First-principles data

compound  symmetry  theory  mean atomic volume [Å³ per atom]  experiment
Pb4CdSe2STe2  Cm, #8  r2SCAN  29  -
Ti4Zn2Al3Ga3  Cm, #8  r2SCAN  15  -
W3Sn  Pm-3n  WC  17  -
rock-salt CsCl  Fm-3m, #225  r2SCAN  43  volume = 43.24 Å³/atom (diffraction)